DFT results

SnMoSi (space group P3$_2$12, No. 153), In-for-Sn substitution (In$_{Sn}$), 1 in every 9 substituted by rev-vdW-DF2 (remark: doubtful: it includes the strain energy of another functional's geometry) -> substitution energy -0.27 eV
Tl$_3$SbS$_3$ (space group R3m, No. 160), neutral Tl vacancy (V$_{Tl}$), 28-atom cell, chemical potentials of the pure elements by PBE (remark: doubtful: it includes the strain energy of another functional's geometry) -> E$_{form}$ 1.45 eV
rock-salt HoS by PET-OMat-S (machine-learned potential) -> cell volume per atom 20.6 Å³ per atom [expt.: volume 20.10 Å³/atom (diffraction)]
zinc-blende CdO(110) surface, 5.4 Å thin film by PBEsol -> ionization potential (IP) 5.57 eV
CdPbTe$_2$ (space group R-3m, No. 166) by AM05 (remark: doubtful) -> D(E) averaged from about 0.4 eV below to about 0.4 eV above E$_F$ 0.140 states/eV per atom
SiGe$_2$N$_4$ (space group P2$_1$/m, No. 11) by WC (remark: doubtful: it includes the strain energy of another functional's geometry) -> ΔH$_f$ -0.56 eV/atom
Sr2FeO3Cl (space group P4/nmm), (100) surface, 5.8 Å film by HSEsol (remark: not the ground state; doubtful: differences from other cells or methods may come from unequal k-meshes, smearings or other settings) -> largest single-site spin moment (m$_{max}$) 3.883 μ_B
ZrHfO$_4$ (space group Pmmn, No. 59), neutral antisite Zr on the Hf sublattice (Zr$_{Hf}$), 48-atom cell, chemical potentials of the pure elements by PBE (remark: doubtful) -> E$_{form}$ 0.07 eV
D022-Ga$_3$Ti(100) surface, 5.6 Å thin film by PBEsol -> D(E) averaged from about 0.2 eV below to about 0.2 eV above E$_F$ 0.829 states/eV per atom
MoVTi$_2$N$_2$(100) surface (space group Imm2, No. 44), 4.0 Å thin film by r²SCAN -> D(E) averaged from about 0.2 eV below to about 0.2 eV above E$_F$ 0.764 states/eV per atom
YLa (space group P-6m2, No. 187) by LDA -> cell volume per atom 31.3 Å³ per atom
ZnMg$_3$O$_4$ (space group C2/m, No. 12), Cu-for-Zn substitution (Cu$_{Zn}$), 1 in every 4 substituted by SevenNet-l3i5 (machine-learned potential) -> substitution energy 2.03 eV
SnTiPbBaO$_6$ (space group F-43m, No. 216) by MACE-MPA-0 (machine-learned potential) -> maximum phonon frequency at Γ (simulation cell) 706.0 cm^-1
A15 IrMo$_3$ by RPBE -> D(E) averaged from about 0.4 eV below to about 0.4 eV above E$_F$ 1.079 states/eV per atom
α-PbO2-type SnO2 (space group Pbcn), (100) surface, 4.8 Å film by PBEsol -> theoretical E$_{gap}$ 1.05 eV [expt.: SnO2 (Pbcn): band gap 3.79 eV (film, (100) face, optical transmittance)]
WMoAl10 (space group P312), Cd substituting for Al (site 2 of 5), 1 in 30 by PBE -> unit-cell edge length a 4.941 Å, cell parameter along the c axis 8.898 Å, average distance from the dopant site to its 12 nearest neighbors 2.857 Å, volumetric strain based on volume per atom 1.337 %